First-principles data

Task: estimate the GGA-PBE result for rock-salt ScN (Fm-3m).
Answer: average volume per atom 11.5 Å³/atom
Experiment gives it a volume of 10.94 Å³/atom (diffraction).